Compound & Symmetry & System & Functional & Remark & Result & experimental value \\
\hline
Sc2GaAl3N6 & No. 156 & - & GW (G₀W₀@PBE) & - & computed band gap 2.35 eV & - \\
ordered Mg0.5Zn0.5O & No. 166 & +0.8% equibiaxial strain in (0001) & MACE-MPA-0 (machine-learned potential) & without LO-TO splitting & highest Γ-point phonon frequency 505 1/cm & - \\
ordered PtS1.4Se0.6 & No. 156 & P3m1-ordered, unlike-pair fraction 30% & rev-vdW-DF2 & - & ρ_calc 8.456 g/cc; avg. NN distance r_NN 2.439 angstrom; lattice parameter a 3.643 angstrom; lattice parameter c 24.55 angstrom & - \\
ScCoSi & No. 62 & - & GGA-PBE & - & D(E) averaged from about 0.4 eV below to about 0.4 eV above E_F 0.593 states/eV per atom & - \\
PbSb2O6 & No. 166 & under 4.5 GPa & r²SCAN & - & atomic volume 12.5 Å^3/atom & PbSb2O6 (P-31m) at ambient pressure: volume = 14.49 Å³/atom (diffraction) \\
CaCuV4O12 & No. 2 & +1.5% equibiaxial strain in (001) & GGA-PBE & - & lattice parameter a 5.507 angstrom; b lattice parameter 7.114 angstrom; lattice parameter c 7.216 angstrom; ρ_calc 3.225 g/cc; avg. NN distance r_NN 1.765 angstrom; minimum first-shell coordination distance d_min of O 1.635 angstrom & - \\
Bi4PO4I & No. 12 & +1.5% equibiaxial strain in (001) & SevenNet-l3i5 (machine-learned potential) & - & atomic volume 20.9 Å^3/atom & - \\
PtNi3Si4 & No. 6 & uniaxial strain ε = +3% along [010] & CHGNet 0.3.0 (machine-learned potential) & - & strain energy per atom 2.026 meV/atom; σ_uniaxial (tensile > 0) 1.989 GPa & - \\
rock-salt HgTe & - & - & PW91 & - & D(E) averaged from about 0.2 eV below to about 0.2 eV above E_F 0.622 states/eV per atom; mean Fermi velocity ⟨v_F⟩ 7.490 10⁵ m/s & - \\
SbB2N3 & Amm2 & on the lattice of AlB2N3 & DFT-LDA & - & D(E) averaged from about 0.4 eV below to about 0.4 eV above E_F 0.407 states/eV per atom & - \\
TaVN2 & No. 156 & - & CHGNet 0.3.0 (machine-learned potential) & - & atomic volume 12.0 Å^3/atom & - \\
Mo2IrCu & No. 25 & under 8 GPa & GGA-PBE & - & density of states at the Fermi energy 0.658 states/eV per atom; mean Fermi velocity ⟨v_F⟩ 4.170 10⁵ m/s & - \\